[RPBE] fluorite-type SrCl2 [Fm-3m]: unit-cell parameter a = 7.182 Å; vs observed: a = 6.98 Å (C1 (fluorite or antifluorite type))
[RPBE] Heusler Ni2ZrSn: unit-cell parameter a = 6.365 Å; vs observed: a = 6.276 Å (diffraction)
[PBEsol] rhombohedral CsGeCl3 [R3m]: unit-cell parameter a = 7.546 Å, lattice constant c = 9.260 Å
[optB88-vdW] MnP-type PtGe [Pnma]: unit-cell parameter a = 5.872 Å, lattice parameter b = 3.749 Å, lattice constant c = 6.173 Å; vs observed: a = 5.75, b = 3.72, c = 6.11 Å (powder, X-ray diffraction, on the paper's own axes)
[r2SCAN] Tl2TeI6 [P2_1/c, No. 14]: unit-cell parameter a = 7.859 Å, lattice parameter b = 8.567 Å, lattice constant c = 13.714 Å, beta = 124.25 deg; vs observed: a = 7.765, b = 8.174, c = 13.756 Å (X-ray powder diffraction, on the paper's own axes)
[vdW-DF3-opt2] NiB (nickel monoboride) [Cmcm, No. 63]: unit-cell parameter a = 2.936 Å, lattice parameter b = 7.332 Å, lattice constant c = 2.972 Å; vs observed: a = 2.93 Å (oC8, on the paper's own axes)
[r2SCAN] Zn2P2S6 (zinc hexathiohypodiphosphate) [C2/m, No. 12]: unit-cell parameter a = 5.975 Å, lattice parameter b = 10.352 Å, lattice constant c = 7.023 Å, beta = 106.40 deg; vs observed: a = 5.958, b = 10.325, c = 6.765 Å (monoclinic layered, single crystal, single-crystal XRD, on the paper's own axes)
[RPBE] EuB6 (europium hexaboride) [Pm-3m, No. 221]: unit-cell parameter a = 4.188 Å; vs observed: a = 4.186 Å (CaB6 type, 300 K)